Calculated properties

SnSb$_{2}$As in Pmm2 by r2SCAN -> average volume per atom 28.0 Å³ per atom
β-PbO2 in P42/mnm, +0.5% biaxial strain in the (110) plane by r2SCAN (remark: without LO-TO splitting) -> highest optical phonon frequency at Γ 631 cm^-1 [experiment: unstrained PbO2 (P42/mnm): highest zone-centre phonon 653 cm⁻¹ (Raman)]
In$_{4}$Al$_{3}$P$_{6}$As in Cm by r2SCAN -> frequency of the lowest Γ-point optical mode (negative values denote imaginary frequencies) 59.72 cm^-1, mean clamped-ion dielectric constant 8.713, polarization-averaged long-wavelength refractive index 2.952
Cs$_{6}$Te$_{2}$SeS in P3 by r2SCAN (remark: without LO-TO splitting) -> highest optical phonon frequency at Γ 367 cm^-1
RuGa$_{2}$ in Fddd, P = 4.5 GPa by rev-vdW-DF2 -> average volume per atom 14.1 Å³ per atom
Na$_{4}$Zr$_{2}$Se$_{3}$S$_{3}$ in Cm by PBEsol0+SOC -> calculated band gap 2.44 eV
Sc$_{4}$HfTiIn$_{6}$ in I4/mmm, under biaxial strain of +2.25% in the (001) plane, other dimensions fixed by PET-OMat-S (machine-learned potential) -> ΔE vs. the undeformed cell 9.701 meV/atom, mean in-plane stress σ$_{∥}$ (positive = tensile) 3.062 GPa
YV2Ga2 in I4/mmm, at 15 GPa by HSE06 -> calculated band gap 0.00 eV
AlP in P42/mnm by PBEsol -> static dielectric constant 10.3 [experiment: AlP (zincblende, F-43m): static permittivity 9.8 (298 K)]
InB3As2Sb2 in R3m by PET-MAD-S 1.6 (machine-learned potential) (remark: without LO-TO splitting) -> highest optical phonon frequency at Γ 642 cm^-1
β-GaSe in P63/mmc by rVV10 (remark: doubtful) -> lattice thermal conductivity in the c direction at room temperature 1.709 W/(m·K) [experiment: GaSe (P-6m2): thermal conductivity 2 W/(m K) (single crystal, along c, 300 K, read from curves of Guseinov & Rasulov 1966)]
ZrNbCr$_{4}$ in F$\bar{4}$3m by MACE-MPA-0 (machine-learned potential) -> formation energy -0.05 eV/atom
monoclinic GeAs by HSE06+D3(BJ) -> calculated band gap 0.94 eV [experiment: band gap 0.8 eV (monoclinic layered, single crystal, 77 K, scanning tunnelling spectroscopy)]
Fe$_{2}$InB$_{2}$ in Cmmm, with the lattice vectors of Fe$_{2}$AlB$_{2}$ by LDA -> density of electronic states g(E) within roughly 0.2 eV on either side of the Fermi level 0.736 states/eV per atom, spin polarisation of the electronic states near the Fermi level -41.63 %, maximum atom-resolved spin moment 0.679 Bohr magnetons
YAlSi in Cmcm by HSE06 -> density of electronic states g(E) within roughly 0.2 eV on either side of the Fermi level 0.228 states/eV per atom
HfTa$_{3}$Pd$_{2}$Sb$_{6}$ in Fmm2 by r2SCAN -> ρ 11.09 g/cm^3, mean NN distance 2.838 Å, a-axis length 7.653 Å, unit-cell edge length b 7.779 Å, lattice parameter c 16.75 Å, average bond length from Ta to its 9 closest atoms 2.913 Å